First-principles data

Within GGA-PBEsol, Cu2GeHgS2SeTe (Cm, No. 8) (keeping the Cu2HgSiSeS2Te lattice) is found to have a bulk modulus of 77 GPa.
AlCa2O6Sb (Fm-3m, No. 225) was studied in MACE-MPA-0 (machine-learned potential), where its bulk modulus equals 162 GPa.
Within MACE-MPA-0 (machine-learned potential), AgAuNi2W2 (Imma, No. 74) is found to have a bulk modulus of 177 GPa.
FeSi5 (I4/mcm, No. 140) was studied in PET-OMat-S (machine-learned potential), where its bulk modulus equals 124 GPa.
Within GGA-PBEsol, ZnCdO4 (P21/c) is found to have a bulk modulus of 138 GPa.
AlBiInP (P3m1, No. 156) was studied in PET-OMat-S (machine-learned potential), where its bulk modulus equals 41 GPa.
Within MACE-MPA-0 (machine-learned potential), FeGaRhZr (F-43m, No. 216) is found to have a bulk modulus of 162 GPa.
In3Ga3Sb2As4 (P3m1) was studied in vdW-DF2, where its bulk modulus equals 35 GPa.
Within HSEsol+SOC, Cd3MgO (Pm-3m, No. 221) is found to have a bulk modulus of 69 GPa.
Within HSE06+D3(BJ), C16H22Br6F2Sb2Sn (P-1, No. 2) is found to have a bulk modulus of 9 GPa.
Ca3MgN2P2Zn2 (Pm, No. 6) was studied in PET-OMat-S (machine-learned potential), where its bulk modulus equals 61 GPa.
Within MACE-MPA-0 (machine-learned potential), hexagonal Si2V is found to have a bulk modulus of 225 GPa. Experiment gives it a bulk modulus of 167.2 GPa (single crystal, Hill average of measured single-crystal elastic constants).
Pb3MgSe4 (I4/mmm) was studied in MACE-MPA-0 (machine-learned potential), where its bulk modulus equals 46 GPa.
Within PET-OMAD-S (machine-learned potential), Br6Ca2KTl (R3, No. 146) is found to have a bulk modulus of 21 GPa.
Within PET-OMAD-S (machine-learned potential), AgHSe (Cc, No. 9) (remark: doubtful: the cell is unstable against strain in DFT) is found to have a bulk modulus of 27 GPa.
Within GGA-PBEsol, Nb5Pb (Cmmm) is found to have a bulk modulus of 169 GPa.